Computed values

monoclinic Zn2Ge2P3Bi in C2, no. 5 was studied in DFT (PBEsol), where its volume equals 22.1 Å³/atom. Within vdW-DF-cx, NaGaSnS4 in I-4 is found to have a calculated band gap of 2.37 eV. Within r²SCAN+SOC, rhombohedral V2IrC in R3m, no. 160 is found to have a density of states within about 0.2 eV of the Fermi level of 0.493 states/eV per atom and a mean Fermi velocity of 3.176 10⁵ m/s. Within TASK, SnIn2GeN4 in I-42m is found to have a density of states within about 0.2 eV of the Fermi level of 0.068 states/eV per atom. rhombohedral Al5N2P2As in R3m, no. 160 (-3% uniaxial strain along [1-100], other dimensions held) was studied in optB88-vdW, where its calculated band gap equals 0.00 eV. rhombohedral FeZn5 in R32, no. 155 was studied in HSE06 hybrid DFT (remark: not the ground state), where its density of states within about 0.2 eV of the Fermi level equals 0.215 states/eV per atom, its spin polarisation near the Fermi level equals -23.76 % and its largest spin moment on one atom equals 2.921 μB. orthorhombic ordered Sn0.2Ge0.6Si0.2 in Imm2, no. 44 was studied in PET-OMAD-S (machine-learned potential), where its elastic Debye temperature equals 285.6 K. hexagonal HfTi2 in P-6m2, no. 187 was studied in HSE06 hybrid DFT, where its volume equals 18.7 Å³/atom. tetragonal CdZnGe2Bi4 in I-4, no. 82 was studied in r²SCAN+SOC, where its density of states within about 0.2 eV of the Fermi level equals 0.131 states/eV per atom. Within HSE06+D3(BJ), hexagonal hafnium ditelluride in P6_3mc, no. 186 (at 3 GPa) is found to have a density of states within about 0.2 eV of the Fermi level of 0.246 states/eV per atom. Within r2SCAN meta-GGA, tetragonal Sc6AlN7 in I4/mmm, no. 139 is found to have a lowest optical phonon at the zone centre (negative if imaginary) of -133.8 cm⁻¹. Within mBEEF, PdNi2InSb in P3m1 is found to have a density of states within about 0.2 eV of the Fermi level of 0.495 states/eV per atom. AlS in P63/mmc was studied in DFT-LDA, where its volume equals 20.9 Å³/atom. Within DFT (PBEsol), trigonal TiGe3C4 in P3m1, no. 156 is found to have an elastic Debye temperature of 618.6 K. triclinic BaCa8As5P in P1, no. 1 was studied in DFT (PBEsol), where its formation energy equals -1.14 eV/atom. cubic ordered Cd0.75Hg0.25Se in P-43m, no. 215 was studied in r2SCAN meta-GGA (remark: without LO-TO splitting), where its highest zone-center phonon equals 180 cm-1. Experimentally, unstrained AgAlSe2 (I-42d) has a band gap of 2.55 eV. Within mTASK, AgAlSe2 in P-4m2 (-1.5% biaxial strain in the (001) plane) is found to have a calculated band gap of 2.68 eV. Within HSE06 hybrid DFT, RhNiCuAl3 in P4mm is found to have a lowest optical phonon at the zone centre (negative if imaginary) of 120.3 cm⁻¹. Within HSEsol+SOC, MgHgBeS3 in Imm2 (-4.5% biaxial strain in the (001) plane) (remark: without LO-TO splitting) is found to have a highest zone-center phonon of 590 cm-1. GdNi2 in Fd-3m was studied in DFT (PBEsol), where its lowest optical phonon at the zone centre (negative if imaginary) equals 112.9 cm⁻¹. rhombohedral CsTlO2 in R-3m, no. 166 (-2.25% biaxial strain in the (0001) plane) was studied in PBEsol+SOC, where its calculated band gap equals 1.19 eV. Within HSE06 hybrid DFT, monoclinic CsNaIn2Br4 in P2/m, no. 10 is found to have a volume of 38.7 Å³/atom. Within HSE06 hybrid DFT, orthorhombic Pb4GeTe5 in Immm, no. 71 is found to have a formation energy of -0.36 eV/atom. Within r2SCAN meta-GGA, tetragonal Ag2CuAsTe4 in I-4, no. 82 (+2% biaxial strain in the (110) plane, other dimensions held) is found to have a lowest optical phonon at the zone centre (negative if imaginary) of 28.53 cm⁻¹.